Task: estimate the DFT-PBEsol result for AlB2-type yttrium disilicide.
Answer: formation energy -0.62 eV/atom

Q: What does DFT (LDA) give for C$_6$H$_2$Br$_2$N$_2$O (P2$_1$2$_1$2$_1$, orthorhombic)?
A: The mean electron effective mass is 4.44 m_e.

Task: estimate the DFT-r2SCAN result for MgV2O5 (Cmcm) (-2.4% uniaxial strain along [001]).
Answer: volume 12.5 Å³/atom

Q: What does PET-OMat-S (machine-learned potential) give for ordered LiAl$_{0.5}$Ga$_{0.5}$Te$_2$ (Pc, monoclinic)?
A: The bulk modulus is 27 GPa.

Q: What does TM give for CuGa$_2$Te$_4$ (Fmm2, orthorhombic)?
A: The density of states within about 0.4 eV of the Fermi level is 0.455 states/eV per atom.

Task: estimate the PET-MAD-S 1.6 (machine-learned potential) result for Y$_2$AuCd (Fm$\bar{3}$m, cubic).
Answer: volume 24.3 Å³/atom

Task: estimate the DFT-r2SCAN result for Os$_4$Rh$_5$ (I4/mmm, tetragonal).
Answer: elastic constant C33 542.5 GPa, elastic constant C44 250.5 GPa, Poisson's ratio (Hill average) 0.246, longitudinal speed of sound in a polycrystal 5.973 km/s, transverse speed of sound in a polycrystal 3.465 km/s and elastic Debye temperature 476.4 K

Q: What does DFT-r2SCAN give for Mg$_5$Cd (Amm2, orthorhombic)?
A: The density is 2.950 g/cm³, the mean distance to the nearest neighbour is 3.118 Å, the lattice constant a is 5.091 Å, the lattice constant b is 3.175 Å, the lattice constant c is 16.30 Å and the mean distance from the Cd site to its 12 nearest neighbours is 3.131 Å.

Q: What does optB88-vdW give for NiPbH6 (R-3m)?
A: The volume is 9.3 Å³/atom.

Task: estimate the HSE06+D3(BJ) result for α-arsenic telluride (under uniaxial strain of +2% in the [001] direction).
Answer: calculated band gap 0.79 eV
Experiment gives unstrained As2Te3 (monoclinic, C2/m) a band gap of 1.0 eV (0 K).

Q: What does DFT-r2SCAN give for Ta$_6$Al$_7$ (R$\bar{3}$m, rhombohedral) (-3% strain along the [11$\bar{2}$0] axis, no transverse cell relaxation)?
A: The density of states within about 0.4 eV of the Fermi level is 0.548 states/eV per atom, the energy relative to the unstrained cell is 15.74 meV/atom and the uniaxial stress, positive in tension is -10.89 GPa.

Q: What does DFT-r2SCAN give for Cu3Au-type PdCu$_3$ (under uniaxial strain of +1.5% in the [110] direction) (remark: doubtful: the k-mesh, or the interpolation on it, may be too coarse)?
A: The density of states within about 0.2 eV of the Fermi level is 0.357 states/eV per atom and the mean Fermi velocity is 7.326 10⁵ m/s.

Q: What does DFT-r2SCAN give for RbMgP (P4/nmm, tetragonal)?
A: The formation energy is -0.78 eV/atom.

Q: What does DFT-r2SCAN give for MgCd2Zn3Te6 (Pmm2)?
A: The mean electron effective mass is 0.12 m_e.

Q: What does CHGNet 0.3.0 (machine-learned potential) give for vacancy-ordered double perovskite Rb2PtCl6 (Fm-3m) (-0.5% biaxial strain in the (001) plane)?
A: The volume is 29.0 Å³/atom.
Experimentally, unstrained Rb2PtCl6 (Fm-3m) has a volume of 26.81 Å³/atom (diffraction).

Q: What does MACE-MPA-0 (machine-learned potential) give for Ti$_3$VRu$_4$ (P4/mmm, tetragonal) (remark: without LO-TO splitting)?
A: The highest zone-center phonon frequency is 345 cm-1.

Task: estimate the DFT-PBEsol result for CsTaF6 (R-3m).
Answer: onset of strong absorption (10 per μm) 6.696 eV, reflectance at 589 nm 4.449 %, refractive index at 589 nm 1.535, extinction coefficient at 589 nm 0.000, refractive index at 193 nm 2.014 and extinction coefficient at 193 nm 0.007

Task: estimate the DFT (LDA) result for SrScAgTe$_3$ (C2/m, monoclinic) (remark: doubtful: it includes the strain energy of another functional's geometry).
Answer: formation energy -1.05 eV/atom

Q: What does HSE12 give for Ag3AuIn8 (I4122) (remark: doubtful: it includes the strain energy of another functional's geometry)?
A: The energy relative to the P422 order is 0.117 meV/atom.

Task: estimate the rMS-RPBEl result for Zr$_3$MnAl$_3$Si$_2$ (P$\bar{6}$2m, hexagonal).
Answer: volume 16.8 Å³/atom

Task: estimate the WC result for Zr$_3$Ge (Pm$\bar{3}$n, cubic).
Answer: density of states within about 0.2 eV of the Fermi level 1.321 states/eV per atom

Task: estimate the rev-vdW-DF2 result for hafnium tetrachloride (P2/c, monoclinic).
Answer: shortest distance from Cl to its first shell of neighbours 2.313 Å and longest distance from Cl to its first shell of neighbours 2.654 Å

Task: estimate the AM05 result for CrV2MoN4 (P3m1) (P3m1 order with 9% unlike pairs).
Answer: calculated band gap 0.00 eV

Task: estimate the EAM (force field) result for Pt$_2$PdFe$_9$ (P4/mmm, tetragonal).
Answer: elastic constant C44 85.59 GPa, Poisson's ratio (Hill average) 0.398, longitudinal speed of sound in a polycrystal 4.136 km/s, transverse speed of sound in a polycrystal 1.706 km/s and elastic Debye temperature 249.8 K

Task: estimate the DFT-r2SCAN result for Ti$_5$Cr (Cmmm, orthorhombic).
Answer: lattice constant a 4.525 Å, lattice constant b 13.93 Å, lattice constant c 3.080 Å, density 4.984 g/cm³, mean distance to the nearest neighbour 2.617 Å and shortest distance from Ti to its first shell of neighbours 2.453 Å

Q: What does HSE06+D3 give for ScSiSe3 (P-31m) (on the lattice of ScSiTe3)?
A: The elastic constant C33 is 1.54 GPa, the elastic constant C44 is 3.87 GPa and the Poisson's ratio (Hill average) is 0.073.

Q: What does DFT-r2SCAN give for ordered Hf$_{1.5}$Ti$_{0.5}$CS (P$\bar{6}$m2, hexagonal)?
A: The density of states within about 0.4 eV of the Fermi level is 0.231 states/eV per atom and the energy relative to the P3m1 order is 2.965 meV/atom.

Task: estimate the DFT-PBEsol result for TiMnFePt (F$\bar{4}$3m, cubic).
Answer: net magnetic moment 1.23 μB/atom

Task: estimate the PBEsol+DMFT result for KCo$_2$Se$_2$ (I4/mmm, tetragonal).
Answer: calculated band gap 0.00 eV

Task: estimate the DFT-PBEsol result for Ba3Sr5Mg (Imm2) (+0.75% biaxial strain in the (010) plane).
Answer: volume 49.9 Å³/atom

Q: What does r²SCAN50 give for magnesium acetylide (P4$_2$/mnm, tetragonal) ((110) in-plane biaxial strain of +0.75%)?
A: The calculated smallest direct gap is 6.633 eV.

Task: estimate the B1WC result for silver sulfide (Cmcm, orthorhombic).
Answer: calculated band gap 2.08 eV
Measurements on Ag2S (P21/c) find a band gap of 1.0 eV (300 K).